{"formula": "Sr3ZrTi2O9", "sg": "P-3m1, No. 164", "xc": "PBEsol+U", "remark": "doubtful", "hole mass (harmonic mean over directions) [m_e]": 1.171}
{"formula": "Ni2Cu3", "sg": "Immm, No. 71", "xc": "SCAN+rVV10", "remark": "doubtful", "spin polarisation near the Fermi level [%]": -56.28}
{"formula": "SrTi3O7", "sg": "P21/m", "case": "+1% uniaxial strain along [100]", "xc": "r²SCAN", "mean electron effective mass [electron masses]": 1.67}
{"formula": "uranium dialuminide", "sg": "Fd-3m, No. 227", "case": "+2.4% strain along [001], no Poisson relaxation", "xc": "r2SCAN+SOC", "net magnetic moment [μB per atom]": 0.92}
{"formula": "FeCu4CoAl6", "sg": "Amm2, No. 38", "xc": "PET-OMat-S (machine-learned potential)", "volume [Å³ per atom]": 12.7}
{"formula": "Mo3Al", "sg": "Fm-3m, No. 225", "xc": "r²SCAN", "remark": "without LO-TO splitting", "highest zone-center phonon frequency [cm⁻¹]": 331}
{"formula": "stannite Cu2HgGeS4", "sg": "I-42m, No. 121", "case": "+2% [100] uniaxial strain", "observed": "unstrained Cu2HgGeS4 (high-temperature orthorhombic, Pmn21): band gap = 1.6 eV", "xc": "GGA-PBEsol", "calculated band gap [eV]": 0.00}
{"formula": "TaW3Ir2", "sg": "Cmmm, No. 65", "xc": "r2SCAN+rVV10", "volume [Å³ per atom]": 15.5}
{"formula": "TiTe", "sg": "I41md", "xc": "r²SCAN", "density [g/cm³]": 6.856, "mean distance to the nearest neighbour [Å]": 2.794, "lattice constant a [Å]": 3.655, "lattice constant c [Å]": 12.73, "mean distance from the Ti site to its 6 nearest neighbours [Å]": 2.796}
{"formula": "AlB2-type tantalum diboride", "case": "in the MoB2 lattice", "observed": "unstrained TaB2 (P6/mmm): Debye temperature = 545 K", "xc": "rev-vdW-DF2", "elastic Debye temperature [K]": 641.0}
{"formula": "PtNi4", "sg": "I4/m, No. 87", "xc": "LDA", "net magnetic moment [μB per atom]": 0.56}
{"formula": "Pb6CdSnSe8", "sg": "P2/m, No. 10", "xc": "HSE", "calculated band gap [eV]": 0.50}
{"formula": "Tl2NiSnTe4", "sg": "I-42m, No. 121", "xc": "HSE", "net magnetic moment [μB per atom]": 0.00}
{"formula": "Nb5CN4", "sg": "R-3m, No. 166", "xc": "PET-OMat-S (machine-learned potential)", "elastic constant C44 [GPa]": 140.3, "Poisson's ratio (Hill average)": 0.333, "longitudinal speed of sound in a polycrystal [km/s]": 7.222, "transverse speed of sound in a polycrystal [km/s]": 3.613, "elastic Debye temperature [K]": 539.8}
{"formula": "molybdenum mononitride", "sg": "Pnma, No. 62", "case": "-1.6% [001] uniaxial strain", "xc": "LAK", "density of states within about 0.2 eV of the Fermi level [states/eV per atom]": 0.356}
{"formula": "GeSc2S4", "sg": "Fmmm, No. 69", "xc": "GGA-PBEsol", "remark": "doubtful: it relaxed to a cell whose proportions differ from the given one's by over 8%", "density of states within about 0.4 eV of the Fermi level [states/eV per atom]": 0.240, "energy relative to the I-4m2 order [meV/atom]": 40.26}
{"formula": "K3SiTe3", "sg": "C2/m, No. 12", "observed": "a = 9.652, b = 13.621, c = 8.902 Å (on the paper's own axes), density = 3.37 g/cm³ (monoclinic, calculated from X-ray cell)", "xc": "GGA-PBEsol", "lattice constant a [Å]": 9.575, "lattice constant b [Å]": 13.60, "lattice constant c [Å]": 8.779, "density [g/cm³]": 3.440, "mean distance to the nearest neighbour [Å]": 2.905, "β of the conventional cell [°]": 116.9}
{"formula": "C2As2F12N2Te4", "sg": "P2_1/c, No. 14", "case": "at 2 GPa", "xc": "r2SCAN+D4", "volume [Å³ per atom]": 16.8}
{"formula": "silver(I) cyanide", "sg": "R3m, No. 160", "xc": "HSE06+D3", "remark": "doubtful: it relaxed to a cell whose proportions differ from the given one's by over 8%", "elastic constant C44 [GPa]": 0.25}
{"formula": "C12H8Br2CuN4", "sg": "P-1, No. 2", "xc": "HSE06+D3(BJ)", "remark": "doubtful: it includes the strain energy of another functional's geometry", "formation energy [eV per atom]": 0.01}
{"formula": "Ta2V2Si4As3P", "sg": "I4mm, No. 107", "xc": "GGA-PBEsol", "volume [Å³ per atom]": 14.7}
{"formula": "Nb4Ga2BC", "sg": "P312, No. 149", "xc": "r²SCAN", "volume [Å³ per atom]": 14.8}
{"formula": "CoRuCu16", "sg": "C2/m", "xc": "HSE12s", "calculated band gap [eV]": 0.00}
{"formula": "In2B2N3As", "sg": "Imm2, No. 44", "xc": "HLE16", "calculated band gap [eV]": 0.27}